DFT results

With EAM (force field), we obtain for PtAgCuAl (space group Pmmm) (at 9 GPa) (remark: doubtful: it relaxed to a cell whose proportions differ from the given one's by over 8%) a volume per atom of 14 Å3/atom. Calculations on Ag3InO2 (space group Cmme) with r2SCAN meta-GGA yield a volume per atom of 19 Å3/atom. Calculations on MgCd4Zn3O8 (space group Pm) (-2.4% uniaxial strain along [001]) with DFT (PBEsol) yield a volume per atom of 14 Å3/atom. With PET-OMAD-S (machine-learned potential), we obtain for AlGaIn4P6 (space group Cm) a volume per atom of 24 Å3/atom. In the lab, unstrained PPd3 (Pnma) shows a volume of 14.35 Å³/atom (diffraction). Calculations on cementite-type PPd3 (+0.8% uniaxial strain parallel to [010]) with r2SCAN meta-GGA yield a volume per atom of 15 Å3/atom. With MACE-MPA-0 (machine-learned potential), we obtain for AlInN2 (space group Cm) a volume per atom of 13 Å3/atom. Calculations on O6Pb2TiZr (space group Amm2) with DFT (PBEsol) yield a volume per atom of 13 Å3/atom. Calculations on Al2BaO6Sn (space group R32) (at a pressure of 4.5 GPa) with DFT (PBE) yield a volume per atom of 11 Å3/atom. In experiments on NiO (Fm-3m), the volume is 9.08 Å³/atom (diffraction). With CHGNet 0.3.0 (machine-learned potential), we obtain for NiO (space group R-3m) a volume per atom of 9 Å3/atom. Experimentally, Hf (P63/mmc) has a volume of 22.38 Å³/atom (diffraction). Calculations on face-centered cubic Hf with PET-OMat-S (machine-learned potential) yield a volume per atom of 22 Å3/atom. Calculations on CuCo2BiO4 (space group C2/m) (at 5 GPa) with DFT-LDA yield a volume per atom of 11 Å3/atom. Calculations on AsAuCl6K2 (space group Fm-3m) with DFT (PBEsol) yield a volume per atom of 26 Å3/atom.